Calculated properties

Calculations on ScPt5 (P6/mmm, No. 191) with r²SCAN yield a density of states within about 0.2 eV of the Fermi level of 0.732 states/eV per atom. With PBEsol+D3(BJ), we obtain for Au2InSb (P4/mmm, No. 123) an energy of formation of -0.1 eV/atom. With HSEsol, we obtain for PbIn2O4 (Fd-3m) (on the lattice of CaIn2O4) a calculated smallest direct gap of 3.250 eV. With r²SCAN, we obtain for lithium orthovanadate (C2/m, No. 12) a volume of 8 Å³/atom. Measurements on Li3VO4 (Pmn21) find a volume of 10.65 Å³/atom (diffraction). With PBEsol, we obtain for SrMnBi2 (I-4m2, No. 119) (pressurized to 3 GPa) a volume of 26 Å³/atom. When SrMnBi2 (I4/mmm) at ambient pressure is measured, the volume is 30.32 Å³/atom (diffraction). With r²SCAN, we obtain for FeCo2Ga3 (P4/mmm, No. 123) (+3% biaxial strain parallel to (001), zero out-of-plane strain) a spin polarisation near the Fermi level of -29.94 % and a largest spin moment on one atom of 2.188 μB. With r²SCAN, we obtain for Y4CoCuS2 (Amm2, No. 38) (+3% biaxial strain parallel to (001), zero out-of-plane strain) a mean distance to the nearest neighbour of 2.702 Å, a shortest distance from Cu to its first shell of neighbours of 2.486 Å and a longest distance from Cu to its first shell of neighbours of 2.486 Å. Calculations on Sc3CrHf3N8 (R-3m, No. 166) with MACE-MPA-0 (machine-learned potential) yield a shear modulus (Hill average) of 137.0 GPa, a Young's modulus (Hill average) of 335.8 GPa, an elastic constant C11 of 393.0 GPa, an elastic constant C12 of 107.7 GPa, an elastic constant C13 of 116.8 GPa and an elastic constant C33 of 369.1 GPa. Calculations on Ru3MoN2 (P3m1, No. 156) with PET-MAD-S 1.6 (machine-learned potential) yield a lowest optical phonon at the zone centre (negative if imaginary) of -60.12 cm⁻¹. Calculations on TaVSi2As2 (P4mm) with PET-OMAD-S (machine-learned potential) yield a lowest optical phonon at the zone centre (negative if imaginary) of 125.9 cm⁻¹. With BLYP+D3, we obtain for CaH2 (Fm-3m) a volume of 13 Å³/atom. As measured, CaH2 (Pnma) has a volume of 11.98 Å³/atom (diffraction). Calculations on Al3Cu4 (I4/mmm, No. 139) (+1% uniaxial deformation along [001]) with optPBE-vdW yield a density of states within about 0.2 eV of the Fermi level of 0.199 states/eV per atom. Calculations on CeTi2B2 (I4/mmm, No. 139) with MACE-MPA-0 (machine-learned potential) yield a bulk modulus of 143 GPa. With PBEsol, we obtain for MgNiSn2O6 (R3) (spins ferromagnetic) a volume of 11 Å³/atom. With PBEsol, we obtain for CrAg3Te4 (P-43m) a volume of 32 Å³/atom. With optB86b-vdW, we obtain for ordered YSi0.5Ge0.5 (Amm2, No. 38) a volume of 22 Å³/atom.